Formula & Space group & System & Method & Remark & Result & experiment \\
\hline
Au3 Ca2 & P-3m1, #164 & - & r2SCAN+SOC & - & formation energy -0.64 eV per atom & - \\
MoGeAs & P3212 & - & PBEsol & - & volume 15.4 Å^3/atom & - \\
K2 O6 Ta1 Ti1 & Fm-3m, #225 & - & HSE06 & - & compression modulus 185 GPa & - \\
Ga2BNSb2 & Imm2 & - & r2SCAN & - & average DOS within approximately ±0.2 eV of the Fermi level 0.362 states/eV per atom & - \\
ordered Cd0.25Zn0.75S0.75Se0.25 & P3m1, #156 & - & optB88-vdW+U & - & CBM effective mass 0.16 m₀ & - \\
TiRh2Si & Fmmm & - & HSE06 & - & volume 13.4 Å^3/atom & - \\
Co1 Mo3 & Immm, #71 & [001] axis strained uniaxially by +0.5% & SevenNet-l3i5 (machine-learned potential) & without LO-TO splitting & ω_max(Γ) 222 cm-1 & - \\
HfSiO4 (hafnium silicate) & I41/amd, #141 & -2% equibiaxial strain in (110) & SevenNet-l3i5 (machine-learned potential) & - & volume 10.8 Å^3/atom & unstrained HfSiO4 (I41/amd): volume = 10.73 Å³/atom (diffraction) \\
Tl2ZrF6 & P-3m1 & +2% biaxial strain in the (0001) plane & PBEsol & without LO-TO splitting & ω_max(Γ) 561 cm-1 & - \\
ZnInAlS4 & I-4 & on the lattice of ZnGaAlS4 & LDA & - & theoretical lowest direct band-gap energy E_dir 2.206 eV & - \\
In3 La4 Ni1 & Pmm2, #25 & - & PBEsol & - & average DOS within approximately ±0.2 eV of the Fermi level 0.985 states/eV per atom & - \\
Nb1 Ni5 & F-43m, #216 & at a pressure of 6 GPa & PBEsol+DMFT & - & largest local d moment surviving at long times in the paramagnet 0.166 Bohr magnetons; largest instantaneous d-shell magnetic moment 1.752 Bohr magnetons; quasi-particle mass in units of the bare band mass 1.552 & - \\
ordered Ga0.75Al0.25P0.5Sb0.5 & R3m, #160 & [11-20] axis strained uniaxially by -1.2% & r2SCAN & - & volume 24.4 Å^3/atom & - \\
Sr2CN2F2 & P-3m1 & - & r2SCAN & - & volume 16.8 Å^3/atom & - \\
C1 Ge5 & P3m1, #156 & - & PET-OMat-S (machine-learned potential) & - & formation energy 0.42 eV per atom & - \\
Ge1 O4 Ti1 & I-4m2, #119 & -1.2% equibiaxial strain in (001) & PBEsol & - & theoretical lowest direct band-gap energy E_dir 2.665 eV & - \\
C2 Si2 V3 W1 & P3m1, #156 & cell parameters taken from V3WAl2C2 & r2SCAN & - & room-temperature resistivity 72.7 micro-ohm cm & - \\
AuCd-type NbPt & - & - & SevenNet-0 (machine-learned potential) & - & volume 16.7 Å^3/atom & - \\
Al1 F6 Li1 Rb2 & P-3m1, #164 & ε_biax = -3% in the (11-20) plane, all other strains zero & HSE06 & without LO-TO splitting & ω_max(Γ) 732 cm-1 & - \\
Bi2O3 & Fdd2 & - & LDA & - & mean electronic dielectric constant ε∞ 5.120; direction-averaged n(0) 2.263 & Bi2O3 (monoclinic, P21/c): refractive index = 2.45 (at 589 nm, only one index listed) \\
In3BSbAs3 & Amm2 & - & optPBE-vdW & - & volume 27.0 Å^3/atom & - \\
Al1 C1 Hf2 & R3m, #160 & - & optB88-vdW & doubtful: it includes the strain energy of another functional's geometry & formation energy -0.76 eV per atom & - \\
Ca1 Cd1 Si1 & P63/mmc, #194 & - & optB86b-vdW & - & average DOS within approximately ±0.2 eV of the Fermi level 0.162 states/eV per atom & - \\
F6 Nb1 V1 & I4/mmm, #139 & - & BLYP & - & magnetization M 0.00 μB per atom & - \\
MgLaNi2P2 & P-3m1 & -1.5% biaxial strain in the (11-20) plane & LDA & - & volume 14.9 Å^3/atom & - \\
Mg1 Mn5 S1 Se5 & Cm, #8 & - & PBEsol & not the ground state & magnetization M 1.87 μB per atom & - \\
Hg1 Na2 O2 & I4/mmm, #139 & [100] axis strained uniaxially by -1.5% & B3LYP & - & theoretical band gap 3.29 eV & - \\
CdAl4As4S & R3m & -0.5% biaxial strain in the (10-10) plane & PBEsol & - & total energy per atom referenced to zero strain 0.482 meV per atom; half-trace of the in-plane stress tensor (compression negative) -0.670 GPa & - \\
ordered Mg0.4Hg0.6Se0.6Te0.4 & R3m, #160 & -3% equibiaxial strain in (0001) & r2SCAN & - & volume 29.7 Å^3/atom & - \\
C4 Nb3 Ti1 & Pm-3m, #221 & - & r2SCAN+SOC & - & average DOS within approximately ±0.2 eV of the Fermi level 0.319 states/eV per atom & - \\
CsRbCaCl4 & I4mm & +2.4% biaxial strain in the (001) plane, other dimensions held & HSE06 & - & theoretical lowest direct band-gap energy E_dir 6.279 eV & - \\
D022 VPt3 & I4/mmm, #139 & - & PET-OMat-S (machine-learned potential) & without LO-TO splitting & ω_max(Γ) 177 cm-1 & - \\